Simulation summary

| Compound | Space group | experiment | Functional | Cell volume per atom [Å³ per atom] |
|---|---|---|---|---|
| O$_3$PbZr | Amm2, orthorhombic | volume 14.36 Å³/atom (diffraction) | CHGNet 0.3.0 (machine-learned potential) | 15.3 |
| InN | P63/mmc | InN (P63mc): volume 15.39 Å³/atom (diffraction) | DFT-LDA | 12.6 |